Calculated properties

At the r2SCAN level, KBiCo2O6 (P-31m) (nonmagnetic calculation) shows a volume of 15.3 Å³/atom. At the r2SCAN+rVV10 level, Ba3Ga2O5Br2 (I4/mmm) shows a volume of 17.9 Å³/atom. According to r2SCAN, YScAl2O6 (P2_1/m) has a volume of 9.8 Å³/atom. At the r2SCAN level, Mg5Co (P6_3/mmc) shows a volume of 20.4 Å³/atom. According to r2SCAN, rhombohedral lanthanum tungsten nitride has a volume of 13.0 Å³/atom. At the r2SCAN+rVV10 level, Li2PbF6 (P-31m) shows a volume of 11.0 Å³/atom. According to r2SCAN, Pd2CuAg7 (Pm) has a volume of 16.2 Å³/atom. According to r2SCAN, Cs3Li2Y5O10 (R3m) has a volume of 16.4 Å³/atom. According to r2SCAN+rVV10, KCoS2 (P63/mmc) has a volume of 18.0 Å³/atom. At the r2SCAN level, TiNbMoB6 (Cm) shows a volume of 8.8 Å³/atom. At the HSE06+D3 level, TlBiP2S6 (P2_1) shows a volume of 23.6 Å³/atom. Measurements on it find a volume of 23.81 Å³/atom (273 K, diffraction). At the LDA level, Cs3BaH5 (P-3m1) shows a volume of 24.2 Å³/atom. According to r2SCAN, Co2VGa (Fm-3m) has a volume of 11.7 Å³/atom. In experiments on it, the volume is 12.08 Å³/atom (diffraction). According to r2SCAN, CdBe2SiSe5 (P1) has a volume of 22.0 Å³/atom. At the r2SCAN+U level, BaY2NiO5 (Immm) shows a volume of 13.7 Å³/atom. In experiments on it, the volume is 13.63 Å³/atom (294 K, diffraction). At the r2SCAN+rVV10 level, Ba2BeBi2 (Ibam) shows a volume of 35.5 Å³/atom.